Calculated properties

[r2SCAN+rVV10] Pb3SbF9 (space group P4/nmm) (remark: without LO-TO splitting): highest Γ-point phonon frequency = 499 cm^-1
[optB86b-vdW] Ge2Te5 (space group R-3m, rhombohedral): cell volume per atom = 29.5 Å³ per atom
[r2SCAN+rVV10] PbPdO2 (space group Imma): formation energy = -0.97 eV/atom
[r2SCAN] HoScRu2B4 (space group Pmn21, orthorhombic) (remark: 4f moments left out): magnetic moment = 0.00 μB per atom
[an independent-particle absorption spectrum (r2SCAN, shifted to HSE06's gap)] ScAsS4 (space group P-1): computed absorption onset relative to the band gap = 0.19 eV
[r2SCAN+rVV10] CsRbCdSiSe4 (space group C2/c): elastic shear modulus = 9 GPa, elastic modulus (E) = 23 GPa
[PBEsol] Ru6Ag5Zn2Al2Ge3 (space group P4/mmm, tetragonal): electrical resistivity at 300 K = 15.1 uOhm cm
[r2SCAN with the gap of HSE06, with independent particles] GaSnNbO6 (space group I-4), gap: HSE06, wavelength: 193, period: 100, width: 30, height: 150: thin-film refractive index (n) at λ = 193 nm = 2.07, extinction coefficient k of the film at 193 nm = 1.20
[an independent-particle absorption spectrum (r2SCAN+rVV10, shifted to HSE06's gap)] TlIn7S8 (space group R3m, rhombohedral): computed absorption onset relative to the band gap = 0.07 eV, 589 nm birefringence = 0.213, refractive index at 589 nm = 2.83
[a photodiode's simulation (drift-diffusion, with HSE06's gap and AMSET on r2SCAN's bands)] Lu3InO6 (space group R-3, rhombohedral), wavelength: 193, thickness: 1200, diameter: 40, bias: 3, gap: HSE06, bands: semilocal: photodetector bandwidth = 15.43 GHz, quantum efficiency under 193 nm illumination = 100 %, bandwidth × quantum efficiency = 15.43 GHz, saturation current density J_sat = 2132.8 A/cm²
[Boltzmann equation in r2SCAN] Be3SeS2 (space group Imm2): fraction of the phonon thermal conductivity carried by interband tunneling at 300 K (r2SCAN BTE) = 0.15 %, ratio of maximum to minimum directional lattice thermal conductivity at 300 K from the Boltzmann transport equation with the r2SCAN functional = 1.44, lattice contribution to the thermal conductivity along the least conducting axis at 300 K, calculated by solving the BTE with the r²SCAN functional = 54.33 W/m·K, mean fractional phonon linewidth at T = 300 K from r²SCAN Boltzmann transport calculations = 0.31 %, κl,avg at T = 300 K (r²SCAN) = 62.4 W/m·K
[Meep, on r2SCAN] Mg3SnN (space group Pm-3m, cubic): extinction ratio of the wire grid at 365 nm = 24.2 dB, pass-axis transmittance of the wire grid at 365 nm = 66 %
[r2SCAN] Sm2Zr3O9 (space group P-1, triclinic): lowest zone-centre optical mode frequency = 71 cm^-1, highest phonon frequency at Γ with the non-analytical term correction = 795 cm^-1
[PBE0] erbium aluminum garnet (space group Ia-3d, cubic): static dielectric constant = 11.3
[r2SCAN+rVV10] Ge3Te2Se (space group Pnma, orthorhombic): incompressibility = 26 GPa
[r2SCAN+D4] Zr2CI2(0001) (space group R-3m, rhombohedral): surface energy = 0.11 J/m^2
[Boltzmann equation in r2SCAN] Nd3HgHf3SbO14 (space group P3121, trigonal), temperature: 300: mode-averaged phonon linewidth normalized by frequency at 300 K with the r2SCAN meta-GGA = 3.6 %, fraction of the phonon thermal conductivity carried by interband tunneling at 300 K (r2SCAN BTE) = 36.00 %
[r2SCAN] MnP-type tungsten phosphide (space group Pnma, orthorhombic): formation energy = -0.39 eV/atom
[strained cells' stresses (r2SCAN+rVV10)] Ag2GeTe2Se (space group Cmc21), temperature: 600, bands: hse06, carriers: holes, doping: 19: longitudinal elastic constant supplied to AMSET = 65 GPa
[PBEsol] Ca2Cu9Au (space group Pmmm, orthorhombic): resistivity of a square wire of width 8 nm at 300 K = 11.2 uOhm cm
[linear response in r2SCAN] ScTi3N3 (space group Cm), spin-orbit: if heavy: electron-phonon interaction constant λ = 0.35
[r2SCANh] HgTi2O5 (space group P-1, triclinic): magnetic moment = 0.00 μB per atom
[r2SCAN+U] MoO3 (space group I23): cell volume per atom = 13.4 Å³ per atom [experimental value: MoO3 (Pnma): volume 12.69 Å³/atom (diffraction)]
[r2SCAN] Be2AlF7 (space group P312, trigonal): incompressibility = 58 GPa
[PBEsol] VCrGa2 (space group I4/mmm, tetragonal): incompressibility = 137 GPa
[r2SCAN] Ti5Ge2N8 (space group R-3m, rhombohedral): photon-energy span of the optically clear window above the lowest-lying plasmon mode = 0.00 eV, spectral bandwidth of optical hyperbolicity = 0.32 eV, CIELAB chroma = 20, color coordinate L* = 44, color coordinate a* = 17, colour coordinate b* = -9
[HSE06] La4Al2O9 (space group P21/c, monoclinic): cell volume per atom = 15.7 Å³ per atom
[r2SCAN+U] KScMo3O8 (space group P63mc), (0001) surface (remark: may be polar): surface energy = 0.50 J/m^2
[r2SCAN+rVV10] LiScAl2(110) (space group Fm-3m, cubic): surface energy = 1.15 J/m^2
[Meep, on r2SCAN with the gap of HSE06] RhIr3Sb4Se4 (space group R3, rhombohedral): extinction ratio of the wire grid at 365 nm = 61.9 dB, pass-axis transmittance of the wire grid at 365 nm = 57 %
[r2SCAN] YTiSbO6 (space group Pna21, orthorhombic): incompressibility = 183 GPa
[Boltzmann equation in r2SCAN] Al2Si5C5N2 (space group R3m, rhombohedral), temperature: 300, grain: 20: directionally averaged lattice thermal conductivity κL at 300 K from the r2SCAN phonon BTE = 244.80 W/m·K, lattice contribution to the thermal conductivity along the least conducting axis at 300 K, calculated by solving the BTE with the r²SCAN functional = 184.61 W/m·K, ratio of maximum to minimum directional lattice thermal conductivity at 300 K from the Boltzmann transport equation with the r2SCAN functional = 1.49, mean fractional phonon linewidth at T = 300 K from r²SCAN Boltzmann transport calculations = 0.15 %, fraction of the phonon thermal conductivity carried by interband tunneling at 300 K (r2SCAN BTE) = 0.40 %, average lattice thermal conductivity at 300 K for a grain size of 20 nm (r2SCAN) = 29.05 W/m·K